First-principles data

Calculations on bismuth oxytelluride (space group I4/mmm) with GGA-PBE yield a density of states within about 0.2 eV of the Fermi level of 0.050 states/eV per atom.

With GGA-PBEsol, we obtain for the (0001) face of Li3Al2 (space group R-3m) (14.0 Å film) a density of states within about 0.2 eV of the Fermi level of 0.436 states/eV per atom.

Experimentally, Ni (Fm-3m) has an ordered moment of 0.6 μB (for Ni, reduced to saturation at 0 K). With DFT-LDA, we obtain for hcp nickel (space group P63/mmc) a density of states within about 0.2 eV of the Fermi level of 1.959 states/eV per atom, a mean Fermi velocity of 1.990 10⁵ m/s, a spin polarisation near the Fermi level of -80.86 % and a largest spin moment on one atom of 0.559 μB.

Calculations on an ultrathin sheet of CrPI (space group R3m) (2 layers) with rev-vdW-DF2 yield a density of states within about 0.2 eV of the Fermi level of 0.613 states/eV per atom, a spin polarisation near the Fermi level of 98.91 % and a largest spin moment on one atom of 2.380 μB.

Calculations on the (010) face of TaVP2 (space group Imm2) (9.9 Å film) with optB86b-vdW yield a density of states within about 0.2 eV of the Fermi level of 0.614 states/eV per atom.

Calculations on the (100) face of Hf4CN (space group Cmmm) (15.0 Å film) with GGA-PBEsol yield a density of states within about 0.2 eV of the Fermi level of 0.590 states/eV per atom.

Calculations on hcp cadmium with GGA-PBE (remark: doubtful) yield a density of states within about 0.2 eV of the Fermi level of 0.254 states/eV per atom.

Calculations on the (010) face of WNbO4 (space group Cmmm) (10.6 Å film) with GGA-PBEsol yield a density of states within about 0.2 eV of the Fermi level of 0.451 states/eV per atom.

Calculations on Nb2V2CN3 (space group Cm) with revPBE yield a density of states within about 0.2 eV of the Fermi level of 0.463 states/eV per atom.

Calculations on SnSi2CGe2 (space group Imm2) with GGA-PBE yield a density of states within about 0.2 eV of the Fermi level of 0.233 states/eV per atom.

With GGA-PBE, we obtain for the (100) face of AgCoGaO3 (space group Pmn21) (6.0 Å film) (remark: doubtful) a density of states within about 0.2 eV of the Fermi level of 0.334 states/eV per atom.

Calculations on the (001) surface of PtS2 (space group Pnnm) (9.2 Å film) with revPBE yield a density of states within about 0.2 eV of the Fermi level of 0.540 states/eV per atom.

Calculations on a slab model of the (100) surface of K2Au3 (about 7 Å thick, with Ag for the outermost Au) with r2SCAN+D4 (remark: doubtful) yield a density of states within about 0.2 eV of the Fermi level of 0.285 states/eV per atom.

Calculations on the (100) face of FeNiB2 (space group Pmn21) (6.1 Å film) with DFT-LDA (remark: doubtful) yield a density of states within about 0.2 eV of the Fermi level of 0.529 states/eV per atom.

With PW91, we obtain for TiNiGe2 (space group Pmn21) a density of states within about 0.2 eV of the Fermi level of 0.421 states/eV per atom.

Calculations on the (11-20) face of TaNbC (space group P3m1) (6.3 Å film) with GGA-PBE yield a density of states within about 0.2 eV of the Fermi level of 0.944 states/eV per atom.

With rVV10, we obtain for a sheet of HfTiSe4 (space group C2/m) (1 layer) a density of states within about 0.2 eV of the Fermi level of 0.222 states/eV per atom.

With GGA-PBE, we obtain for the (001) surface of In (space group I4/mmm) (18.0 Å film) a density of states within about 0.2 eV of the Fermi level of 0.491 states/eV per atom.

With BLYP, we obtain for Ta3Mo2 (space group Fmmm) a density of states within about 0.2 eV of the Fermi level of 0.777 states/eV per atom.

With GGA-PBEsol, we obtain for gamma-titanium aluminide a density of states within about 0.2 eV of the Fermi level of 0.928 states/eV per atom and a mean Fermi velocity of 3.607 10⁵ m/s.

With r2SCAN+rVV10, we obtain for an ultrathin sheet of yttrium monochloride (space group R-3m) (1 layer) a density of states within about 0.2 eV of the Fermi level of 1.697 states/eV per atom.

With r²SCAN, we obtain for the (001) face of face-centered cubic ruthenium (9.4 Å film) a density of states within about 0.2 eV of the Fermi level of 1.393 states/eV per atom.

With rSCAN, we obtain for a slab model of the (0001) surface of scandium oxide (about 7 Å thick, with S for the outermost O) a density of states within about 0.2 eV of the Fermi level of 0.129 states/eV per atom.

Calculations on a slab model of the (100) surface of zirconium trialuminide (about 8 Å thick, with Ir for the outermost Al) with LDA (VWN) yield a density of states within about 0.2 eV of the Fermi level of 0.717 states/eV per atom.